Simulation summary

At the r2SCAN level, KHf<sub>4</sub>Nb<sub>8</sub>C<sub>8</sub>Se<sub>8</sub> [P3m1, no. 156] shows a formation energy of -0.98 eV/atom.

At the r2SCAN+rVV10 level, Li<sub>2</sub>Ga<sub>2</sub>Ge<sub>2</sub>Si<sub>10</sub>Se<sub>2</sub>S [P-3m1, no. 164] shows a formation energy of -0.35 eV/atom.

At the r2SCAN level, W3Ni12Ge [P4/mmm] shows a formation energy of -0.08 eV/atom.

At the r2SCAN level, RbSr<sub>4</sub>GdAg<sub>6</sub>(AsO<sub>4</sub>)<sub>6</sub> [P-1, no. 2] shows a formation energy of -1.77 eV/atom.

According to r2SCAN, ScGaO<sub>3</sub> [R-3, no. 148] has a formation energy of -2.92 eV/atom.

At the r2SCAN level, PdIn<sub>2</sub> [Im-3m, no. 229] shows a formation energy of -0.43 eV/atom.

When Cu(NO3)2 (orthorhombic) is measured, the formation enthalpy is -302.9 kJ/mol. According to r2SCAN+U+rVV10, Cu(NO<sub>3</sub>)<sub>2</sub> [Pmn2<sub>1</sub>, no. 31] has a formation energy of -0.46 eV/atom.

According to r2SCAN, Sr<sub>13</sub>Nd<sub>3</sub>Al<sub>8</sub>Ta<sub>8</sub>O<sub>48</sub> [I-4, no. 82] has a formation energy of -3.32 eV/atom.

According to HSE06, B2AsP [P-4m2] has a formation energy of -0.28 eV/atom.

According to r2SCAN+rVV10, Rh<sub>2</sub>IrS<sub>4</sub> [C2/m, no. 12] has a formation energy of -0.44 eV/atom.

According to HSE06, Sr<sub>3</sub>ONF [Pnma, no. 62] has a formation energy of -2.16 eV/atom.

When GeO2 (P42/mnm) is measured, the formation enthalpy is -580.1 kJ/mol (298.15 K). According to r2SCAN0, rutile GeO<sub>2</sub> has a formation energy of -1.86 eV/atom.

According to r2SCAN, Cr<sub>8</sub>Ni<sub>3</sub>Zn [C2/m, no. 12] has a formation energy of 0.03 eV/atom.

At the r2SCAN level, La<sub>3</sub>InHf<sub>5</sub>Se<sub>3</sub>S<sub>10</sub> [Fmm2, no. 42] shows a formation energy of -1.91 eV/atom.

According to r2SCAN+rVV10, GeSb<sub>7</sub>Te<sub>4</sub> [P-3m1, no. 164] has a formation energy of 0.02 eV/atom.

At the r2SCAN level, CoFe<sub>4</sub>Te<sub>4</sub> [Pmm2, no. 25] shows a formation energy of -0.10 eV/atom.